Computed values

Calculations on monoclinic Al2 As3 In1 in No. 8 with DFT (PBEsol) yield a formation energy from the elements of -0.34 eV/atom.

With PET-MAD-S 1.6 (machine-learned potential), we obtain for a sheet of S2 Sn1 (remark: without LO-TO splitting) a highest optical phonon frequency at Γ of 367 cm^-1.

Calculations on rhombohedral H6 Na3 O7 Ta1 in No. 146 (+2.4% isotropic strain within the (0001) plane) with DFT (LDA) yield a conduction-band effective mass of 0.54 mₑ.

With DFT (r2SCAN), we obtain for MgFeGeO4 in Pnma a magnetic moment of 0.00 μ_B/atom.

Calculations on orthorhombic Nb1 O5 Ta1 in No. 25 with PBE0@PBE yield a theoretical min. direct gap of 5.220 eV.

With DFT (PBEsol), we obtain for cubic Mg1 Sr1 in No. 221 a volume of 35.3 Å³ per atom.

Calculations on orthorhombic Ge1 O4 Sn1 in No. 65 (-3% isotropic strain within the (010) plane) with DFT (PBE) (remark: without LO-TO splitting) yield a highest optical phonon frequency at Γ of 822 cm^-1.

With DFT (PBE), we obtain for rhombohedral CsGeCl3 ((0001) plane strained biaxially by +1.5%, remaining dimensions unchanged) a lowest zone-center optical phonon frequency (negative if imaginary) of 22.59 cm^-1.

Calculations on orthorhombic F4 Fe1 Rb1 in No. 59 with PBE+U yield a formation energy from the elements of -2.85 eV/atom.

With DFT (LDA), we obtain for rhombohedral Al1 Bi1 O3 in No. 160 ((0001) plane strained biaxially by +2.4%, remaining dimensions unchanged) a strain-induced change in total energy of 16.09 meV/atom and a mean biaxial stress (tension positive) of 9.472 GPa.

With DFT (PBEsol), we obtain for monoclinic Ge1 N4 Si1 Zn2 in No. 7 (-2.4% uniaxial deformation along [001]) a strain-induced change in total energy of 5.646 meV/atom and a σ (uniaxial, tension positive) of -6.800 GPa.

With GFN1-xTB (tight binding), we obtain for rhombohedral Ge7 Si4 Sn3 in No. 160 a volume of 25.2 Å³ per atom.

Calculations on orthorhombic Pt1 Rb2 S2 in No. 71 (+3% isotropic strain within the (001) plane) with HSE06@PBE yield a theoretical E_gap of 2.17 eV.

With PW91, we obtain for orthorhombic Hf2 N4 Nb1 Ti1 in No. 47 (remark: doubtful: it includes the strain energy of another functional's geometry) a formation energy from the elements of -1.59 eV/atom.

Calculations on In2Ga2AsSb3 in R3m with DFT (PBE) yield a cell length a of 4.466 Å, a lattice constant c of 43.81 Å, a volumetric mass density of 5.326 g/cm³ and an average nearest-neighbor distance ⟨dNN⟩ of 2.693 Å.

With DFT (PBEsol), we obtain for rhombohedral Cl12 Cs4 Hf1 Sn1 in No. 166 a cell length a of 7.315 Å, a lattice constant c of 35.81 Å, a volumetric mass density of 3.764 g/cm³ and an average nearest-neighbor distance ⟨dNN⟩ of 2.717 Å.

Calculations on monoclinic Fe1 K1 Te2 in No. 15 with DFT (PBEsol) yield a highest spin moment of any atom of 2.939 μB.

With DFT (PBE), we obtain for orthorhombic Fe1 H2 Zr1 in No. 65 (remark: doubtful: it includes the strain energy of another functional's geometry) a formation energy from the elements of -0.21 eV/atom.

With HSE06@PBE, we obtain for rock-salt NaBr in Fm-3m (+1.2% biaxial strain in the (001) plane) a theoretical E_gap of 5.11 eV. Measurements on unstrained NaBr (rock-salt, Fm-3m) find a band gap of 7.5 eV (approximate).

Calculations on Ba4TiMn3O12 in Cmmm with DFT (r2SCAN) yield a magnetic moment of 0.17 μ_B/atom.

With DFT (PBEsol), we obtain for NiAs-type MnTe (-0.5% uniaxial deformation along [1-100]) a Fermi-surface average of vF of 2.999 10⁵ m/s and a highest spin moment of any atom of 3.925 μB. As measured, MnTe (P63/mmc) has an ordered moment of 4.62 μB (for Mn, at 2 K, by neutron diffraction, on a single crystal).

With DFT (PBEsol), we obtain for Cd5HgS3Se3 in Cm (+3% biaxial strain in the (001) plane, other dimensions held) (remark: doubtful) a strain-induced change in total energy of 15.87 meV/atom.

Calculations on monoclinic Bi1 In1 Li2 S4 in No. 12 with vdW-DF yield a formation energy from the elements of -0.96 eV/atom.

With rigid-ion Morse (force field), we obtain for tetragonal O4 Ti1 Zr1 in No. 119 (+2% isotropic strain within the (001) plane) a strain-induced change in total energy of 12.57 meV/atom and a mean biaxial stress (tension positive) of 7.617 GPa.